{"formula": "LiPdCoF6", "sg": "P42nm", "xc": "DFT-r2SCAN", "net magnetic moment μ [μB/atom]": 0.22}
{"formula": "B1 silver monochloride", "case": "shear strain of +4.5% between the [001] and [110] directions", "xc": "HSE06@PBE", "calculated electronic band gap [eV]": 2.29, "lab value": "unstrained AgCl (Fm-3m): band gap = 3.3 eV (approximate)"}
{"formula": "strontium diiodide (SrI2)", "sg": "No. 225", "xc": "PBE+D3(BJ)", "CBM effective mass [m_e]": 0.53}
{"formula": "SnFe6Ge2Si3", "sg": "No. 156", "case": "uniaxially strained by +3.6% along [0001], zero transverse strain", "xc": "DFT-PBEsol", "mean distance to the closest neighbouring atom [angstrom]": 2.424, "minimum first-shell distance around Fe [angstrom]": 2.396, "maximum first-shell bond length around iron [angstrom]": 2.510}
{"formula": "bismuth(I) bromide (BiBr)", "sg": "No. 12", "xc": "GW (G0W0@PBE)", "remark": "doubtful: the step to a band edge, which was taken from another method's bands, may not hold here", "calculated electronic band gap [eV]": 1.31}
{"formula": "Ga2InSc3N6", "sg": "No. 8", "xc": "MACE-MPA-0 (machine-learned potential)", "mean atomic volume [A^3/atom]": 11.1}
{"formula": "NbHfO4", "sg": "No. 115", "xc": "PET-OMat-S (machine-learned potential)", "mean atomic volume [A^3/atom]": 11.1}
{"formula": "2H-WSe2", "sg": "P63/mmc", "case": "+0.8% uniaxial strain along [1-100]", "xc": "vdW-DF-cx", "mean atomic volume [A^3/atom]": 20.6, "lab value": "unstrained WSe2 (P63/mmc): volume = 20.26 Å³/atom (diffraction)"}
{"formula": "Cd9Ag2Co2", "sg": "No. 42", "xc": "DFT-PBE", "calculated lowest unoccupied minus highest occupied band energy on the Brillouin-zone sampling grid (can exceed the band gap, 0 if smaller than 0.1 eV) [eV]": 0.00}
{"formula": "W3Ag", "sg": "P2/m", "case": "+1% biaxial strain in the (010) plane", "xc": "EAM (force field)", "strain energy E_s [meV per atom]": 4.616, "mean in-plane normal stress in the tension-positive convention [GPa]": 4.384}
{"formula": "RuLa2LiO6", "sg": "No. 14", "case": "+1.5% biaxial strain in (100), no Poisson relaxation", "xc": "DFT-PBE", "remark": "not the ground state", "mean distance to the closest neighbouring atom [angstrom]": 2.084, "minimum first-shell distance around Ru [angstrom]": 1.976, "maximum first-shell bond length around ruthenium [angstrom]": 1.990}
{"formula": "WMoCo2", "sg": "Cmmm", "xc": "DFT-PBEsol", "density [g/cm³]": 13.13, "mean distance to the closest neighbouring atom [angstrom]": 2.604, "a [angstrom]": 5.239, "length of lattice vector b [angstrom]": 7.310, "unit-cell parameter c [angstrom]": 2.627, "mean bond length between the W site and its 12 nearest neighbours [angstrom]": 2.610}
{"formula": "Pb8STe7", "sg": "No. 47", "xc": "DFT-PBEsol", "enthalpy of formation [eV/atom]": -0.38}
{"formula": "Li2Zn2PAs", "sg": "R3m", "case": "+3.6% biaxial strain in the (0001) plane", "xc": "DFT-PBE", "strain energy E_s [meV per atom]": 16.38, "mean in-plane normal stress in the tension-positive convention [GPa]": 4.188}
{"formula": "MoWSe4", "case": "atomically thin sheet, isotropic in-plane strain of -2%", "xc": "Stillinger-Weber (force field)", "strain energy E_s [meV per atom]": 11.85, "mean normal membrane stress (tension positive) [N/m]": -3.149}
{"formula": "Ga3In3NAs5", "sg": "No. 6", "case": "uniaxial [001] strain of +0.8%", "xc": "PET-OMat-S (machine-learned potential)", "mean atomic volume [A^3/atom]": 24.2}